Simulation summary

Calculations on Si4CGe3 (Cm) with DFT-LDA yield a lattice constant a of 12.19 Å, a lattice constant b of 3.667 Å, a lattice constant c of 6.388 Å, a density of 4.043 g/cm³, a mean distance to the nearest neighbour of 2.135 Å and a β of the conventional cell of 100.1 °.
With DFT (PBEsol), we obtain for a Sb_Ge center in SnMg4Ge (P4/mmm) (1-in-4 replacement) a lattice constant a of 4.687 Å, a lattice constant c of 6.558 Å, a mean distance from the doped site to its 8 nearest neighbours of 2.970 Å and a change in volume per atom of 2.518 %.
Calculations on CuPt-type GaInP2 with DFT (PBEsol) yield a lattice constant a of 3.999 Å and a lattice constant c of 19.68 Å.
Measurements on Al (Fm-3m) find a = 4.05 Å (face-centered cubic) and a density of 2.7 g/cm³ (cast). With DFT (PBEsol), we obtain for Al (Fm-3m) a lattice constant a of 4.017 Å, a density of 2.764 g/cm³, a mean distance to the nearest neighbour of 2.841 Å and a mean distance from Al to its 12 nearest neighbours of 2.841 Å.
With DFT (r2SCAN), we obtain for a Ru_Os center in Os3LuB2 (P6/mmm) (1-in-18 replacement) a lattice constant a of 5.487 Å, a lattice constant c of 3.012 Å, a mean distance from the doped site to its 4 nearest neighbours of 2.180 Å and a change in volume per atom of -0.101 %.
Calculations on an Al_Si center in RuLaSi (P4/nmm) (1-in-8 replacement) with DFT (PBE) yield a lattice constant a of 4.286 Å, a lattice constant c of 7.141 Å, a mean distance from the doped site to its 4 nearest neighbours of 2.523 Å and a change in volume per atom of 1.119 %.
Calculations on S substituting for N (site 4 of 4) in Mg2GeSiN4 (P21) (1 in 16) with DFT (PBEsol) yield a lattice constant a of 5.456 Å, a lattice constant b of 5.160 Å, a lattice constant c of 6.629 Å, a mean distance from the doped site to its 4 nearest neighbours of 2.329 Å and a change in volume per atom of 4.200 %.
With DFT (PBE), we obtain for Ni substituting for Cu in L10 AuCu (P4/mmm) (1 in 16) a lattice constant a of 2.881 Å, a lattice constant c of 3.648 Å, a mean distance from the doped site to its 12 nearest neighbours of 2.770 Å and a change in volume per atom of -0.274 %.
With PBE+D3(BJ), we obtain for InSbSeTe2 (R3m) a lattice constant a of 4.222 Å, a lattice constant c of 28.39 Å, a density of 6.487 g/cm³, a mean distance to the nearest neighbour of 2.905 Å and a mean spacing of the layers of 9.462 Å.
Calculations on a N_O center (site 2 of 2) in Mg2SiO4 (P-3m1) (12.5% N-doped) with DFT (PBEsol) yield a lattice constant a of 5.973 Å, a lattice constant c of 4.843 Å, a mean distance from the doped site to its nearest neighbour of 1.738 Å and a change in volume per atom of 1.763 %.
Calculations on TaSiC2 (P3m1) (under +4.5% of biaxial strain in the (0001) plane (on the ordered crystal's own axes)) with DFT (PBE) yield a lattice constant a of 3.365 Å and a lattice constant c of 5.401 Å.
Calculations on MoW2Si6 (Immm) with DFT (PBE) yield a lattice constant a of 3.225 Å, a lattice constant b of 7.868 Å, a lattice constant c of 9.679 Å, a density of 8.548 g/cm³, a mean distance to the nearest neighbour of 2.608 Å and a shortest distance between two atoms of 2.597 Å.
When NiTa2 (I4/mcm) is measured, a = 6.197, c = 4.86 Å (diffraction). Calculations on CuAl2-type NiTa2 with DFT (PBEsol) yield a lattice constant a of 6.162 Å and a lattice constant c of 4.809 Å.
With DFT (PBEsol), we obtain for AlGa2ScN4 (P-42m) a lattice constant a of 4.579 Å, a lattice constant c of 4.516 Å, a density of 4.690 g/cm³, a mean distance to the nearest neighbour of 1.942 Å and a mean distance from Al to its 4 nearest neighbours of 1.909 Å.
In the lab, MgSO4 (Cmcm) shows a = 5.169, b = 7.868, c = 6.467 Å (4.2 K, neutron powder diffraction, on the paper's own axes). With DFT (r2SCAN), we obtain for MgSO4 (Cmcm) a lattice constant a of 5.171 Å, a lattice constant b of 7.875 Å and a lattice constant c of 6.426 Å.
With DFT (PBEsol), we obtain for a Si_Ga center in Ga4AsN3 (P-43m) (1-in-16 replacement) a lattice constant a of 4.785 Å, a mean distance from the doped site to its 4 nearest neighbours of 1.918 Å and a change in volume per atom of -0.889 %.
Calculations on Sn3Si15Ge16Sb2 (R3m) (far pair) with DFT (PBE) yield a lattice constant a of 12.24 Å, a lattice constant c of 19.74 Å and a shortest distance between the two Sb atoms of 6.509 Å.
Calculations on ZnPd (R-3m) with DFT-LDA yield a lattice constant a of 2.830 Å and a lattice constant c of 11.92 Å.
With DFT (PBEsol), we obtain for TaNb3S8 (Cmmm) a lattice constant a of 8.477 Å, a lattice constant b of 8.487 Å, a lattice constant c of 6.591 Å, a density of 5.015 g/cm³, a mean distance to the nearest neighbour of 2.407 Å and a shortest distance between two atoms of 2.403 Å.
Calculations on Bi substituting for S (site 2 of 4) in MoSTe (P3m1) (8.33% Bi) with rev-vdW-DF2 yield a lattice constant a of 3.358 Å, a lattice constant c of 26.69 Å, a mean distance from the doped site to its 3 nearest neighbours of 2.868 Å and a change in volume per atom of 1.837 %.
In the lab, Hg2Mg (I4/mmm) shows a = 3.838, c = 8.799 Å (MoSi2 type). With DFT (PBE), we obtain for Hg2Mg (I4/mmm) a lattice constant a of 3.907 Å and a lattice constant c of 8.952 Å.
Calculations on AlGaAs2 (Pmc21) with DFT (PBEsol) yield a lattice constant a of 4.016 Å, a lattice constant b of 6.938 Å, a lattice constant c of 6.600 Å, a density of 4.452 g/cm³, a mean distance to the nearest neighbour of 2.457 Å and a shortest distance between two atoms of 2.455 Å.
Calculations on a (001) film of Nb (about 12 Å thick) with DFT (PBE) yield a lattice constant a of 3.310 Å, a mean distance to the nearest neighbour of 2.802 Å and a height between the outermost atoms of 9.547 Å.
With DFT (PBEsol), we obtain for Cd2AsBr (P3m1) a lattice constant a of 4.431 Å, a lattice constant c of 7.130 Å, a density of 5.200 g/cm³, a mean distance to the nearest neighbour of 2.623 Å and a shortest distance between two atoms of 2.533 Å.